DFT results

When HgSe (F-43m) is measured, the bulk modulus is 50 GPa. According to DFT-LDA, zincblende mercuric selenide [F-43m] has a bulk modulus K of 58 GPa.